| Crystal | Space group | Case | Theory | Remark | Result | expt. |
|---|---|---|---|---|---|---|
| TlTaTeO<sub>6</sub> | #149 | - | r2SCAN | - | net spin moment 0.00 μB/atom | - |
| ordered TiGe<sub>0.125</sub>Si<sub>0.875</sub> | #2 | - | r2SCAN, quasi-harmonic to first order | - | mean linear thermal expansion coefficient at 300 K from r2SCAN 8.2 ppm/K; mean linear CTE (300–1000 K, r2SCAN) 9.33 ppm/K; mode-averaged Grüneisen parameter at 300 K calculated with the r²SCAN functional 1.53; constant-volume thermal pressure coefficient at 300 K from the r2SCAN functional 3.65 MPa/K | - |
| Ag2SnTe2S | Cc | - | HSE06 | - | calculated bandgap energy 0.29 eV | - |
| GdInO3 | Pnma | - | r2SCAN | - | calculated bandgap energy 3.38 eV | - |
| PtAg<sub>8</sub> (411) | #139 | - | r2SCAN | - | E<sub>surf</sub> 1.09 J m⁻² | - |
| MgGeTeO<sub>6</sub> | #163 | - | HSE06 | - | calculated bandgap energy 4.73 eV | - |
| NaCl-type terbium monosulfide | - | - | r2SCAN | - | volumetric mass density 7.47 g/cm3; density of states at the Fermi level 0.42 per eV per atom | density = 7.56 g/cm³ (NaCl type) |
| CaTi2N3 | P-3m1 | - | r2SCAN | - | logarithmic average phonon frequency ω<sub>log</sub> in r2SCAN 29.0 meV; London magnetic penetration depth of the defect-free crystal from r2SCAN 68 nm; coherence length ξ of the defect-free superconductor calculated with the r2SCAN functional 30 nm; r2SCAN superconducting gap anisotropy on the Fermi surface 22 %; r2SCAN-calculated λ × mean-squared phonon energy 1086 meV² | - |
| Co2Si-type distrontium germanide | - | carriers: holes | HSE06 without spin-orbit coupling, averaged at 300 K, over all directions | - | direction-averaged hole mass m<sub>h</sub>* from HSE06 without SOC 0.534 m₀ | - |
| Ga<sub>2</sub>AsSe | #123 | - | r2SCAN | - | G-modulus 50 GPa; elastic modulus (E) 123 GPa | - |
| V<sub>2</sub>SiO<sub>5</sub> | #70 | - | r2SCAN+U | - | mean free path at which the normalized cumulative κ<sub>ph</sub> reaches 0.5 at 300 K in r²SCAN+U BTE calculations 19.4 nm; four-phonon contribution to the total scattering rate of heat-carrying phonons at 300 K (BTE, r2SCAN+U) 6.8 %; fraction of bulk lattice thermal conductivity retained at a grain size of 50 nm (300 K, r2SCAN+U) 63.8 % | - |
| Hf3TiN2 | Amm2 | - | r2SCAN | - | net spin moment 0.00 μB/atom | - |
| TbCuAs<sub>2</sub> | #129 | - | r2SCAN | 4f moments left out | net spin moment 0.00 μB/atom | - |
| 1T-stannic sulfide | - | - | r2SCAN+rVV10 | - | lattice thermal conductivity κ<sub>a</sub> at 300 K from r2SCAN BTE calculations 16.19 W m⁻¹ K⁻¹; lattice thermal conductivity along the b axis at 300 K (BTE, r2SCAN) 16.19 W m⁻¹ K⁻¹; κ<sub>L</sub> along c at 300 K (r2SCAN-BTE) 2.32 W m⁻¹ K⁻¹; r2SCAN BTE mean free path Λ<sub>50</sub> at 50% thermal conductivity accumulation at 300 K 65.2 nm; r2SCAN-BTE orientationally averaged lattice thermal conductivity at 300 K in the isotopically pure limit 11.78 W m⁻¹ K⁻¹; 4-phonon to total scattering rate ratio for heat-carrying modes (phonon BTE, r2SCAN, 300 K) 4.0 % | SnS2 (P-3m1): thermal conductivity = 3.45 W/(m K) (nanostructure, 16 nm, in the basal plane, 295 K, microfabricated thermoelectric measurement platform) |
| Dy-Fe-Be compound DyFe4Be | P6/mmm, no. 191 | - | r2SCAN+DMFT at 600 K with a fixed double counting, paramagnetic, from the conductivity under 0.5 eV | - | ħω_p (DMFT, σ(ω) integrated from 0 to 0.5 eV) 4.45 eV | - |
| CoCr2Se4 | C2/m | - | r2SCAN | - | site magnetic moment (max.) 2.81 μB; net magnetization 0.00 T; energy change from FM to the most stable non-FM ordering -44 meV per magnetic atom | - |